monoclinic InSe2 (C2/m) / HSE06+D3(BJ) / calculated band gap 0.90 eV
BaNi (P63/mmc) / LDA / N(E) within ~0.2 eV of EF 0.802 states/eV per atom
orthorhombic AlGa2Mn3 (Cmmm) / HSE06 (remark: doubtful) / lowest Γ-point phonon frequency excluding acoustic modes (imaginary reported as negative) 121.1 cm-1
Mg3Cd3S5Se (P3m1) / TASK / calculated minimum vertical band gap 3.294 eV
SO2 (P21), at 3 GPa / CHGNet 0.3.0+D3(BJ) (machine-learned potential) / cell volume per atom 13.3 Å^3/atom [experiment: SO2 (Aea2) at ambient pressure: volume = 18.45 Å³/atom (143 K, diffraction)]
Ti6MoWCo4 (I4/mmm) / SevenNet-0 (machine-learned potential) / ΔHf -0.41 eV/atom
orthorhombic BaGe2PtSn (Fmm2) / TASK (remark: doubtful: the average over energy may be far from the value at the Fermi level itself, and can even change the other way) / N(E) within ~0.4 eV of EF 0.315 states/eV per atom
K2PtS2 (Cmc21), at 3 GPa / evGW0@r2SCAN / calculated minimum vertical band gap 3.529 eV
Ti4MoPd (P4/mmm) / MACE-MPA-0 (machine-learned potential) (remark: without LO-TO splitting) / highest optical phonon frequency at Γ 273 cm-1
orthorhombic Ni3YZn2 (Cmmm) / HSE06 / calculated band gap 0.00 eV
orthorhombic As2K3Na6P (Immm) / r²SCAN / average nearest-neighbor distance around As (CN = 8) 3.170 angstrom
monoclinic ordered MgHf0.5Ti0.5N2 (P2/m) / PBEsol (remark: without LO-TO splitting) / highest optical phonon frequency at Γ 695 cm-1
NaSnH (Ama2) / PET-OMAD-S (machine-learned potential) / bulk modulus B 20 GPa
orthorhombic Cu2MgSe4Si (Pmn2_1), uniaxial strain ε = -2.4% along [010] / r²SCAN / cell volume per atom 21.8 Å^3/atom [experiment: unstrained Cu2MgSe4Si (Pmn21): volume = 21.98 Å³/atom (293 K, diffraction)]
orthorhombic ordered MgNi2As0.5P1.5 (Amm2) / PBEsol+DMFT / largest screened d-shell local moment in the paramagnetic phase 0.046 μ_B / maximum equal-time d-shell moment 0.954 μ_B / mass enhancement factor 1.175
monoclinic Bi2Fr2Ga2O (C2/m) / r2SCANh / cell volume per atom 33.5 Å^3/atom
hexagonal Cu2Ga3Sr (P6/mmm) / WC / N(E) within ~0.2 eV of EF 0.291 states/eV per atom
tetragonal ZGP (ZnGeP2) (P-4m2) / r²SCAN / a-axis length 3.805 angstrom / c 5.480 angstrom / density 4.185 g/cm3 / mean distance to the closest neighbouring atom 2.340 angstrom [experiment: ZnGeP2 (chalcopyrite, I-42d): density = 4.152 g/cm³ (X-ray)]
tetragonal Ca2SiSr (P4/mmm) / OFR2 / cell volume per atom 33.6 Å^3/atom
rhombohedral EuNi3 (R-3m) / PBEsol / N(E) within ~0.2 eV of EF 3.086 states/eV per atom / average band velocity magnitude at EF 0.970 10⁵ m/s / spin polarisation in the vicinity of the Fermi level 73.91 % / Voigt–Reuss–Hill shear modulus 41.88 GPa / Hill-averaged Young's modulus 108.5 GPa / elastic tensor component C11 221.2 GPa
orthorhombic ordered Sc0.25In0.5Al0.25N (Amm2), pressure: 5 GPa / r²SCAN / a-axis length 3.366 angstrom / cell length b 6.829 angstrom / c 9.400 angstrom / density 5.497 g/cm3 / mean distance to the closest neighbouring atom 1.988 angstrom / minimum first-shell distance around Al 1.889 angstrom
CdHg4S5 (Imm2) / r²SCAN / ΔHf -0.35 eV/atom
2H-Si0.5Ge0.5, +1.2% (0001) biaxial strain / PBEsol / calculated band gap 0.20 eV [experiment: Si0.5Ge0.5 (alloy, amorphous): optical gap = 1.45 eV (film, hydrogenated a-Si,Ge:H, about 50 at.% Ge, glow discharge, Tauc plot)]
tetragonal GaO2SeY (P4mm) / LDA / average electron effective mass 0.20 m_e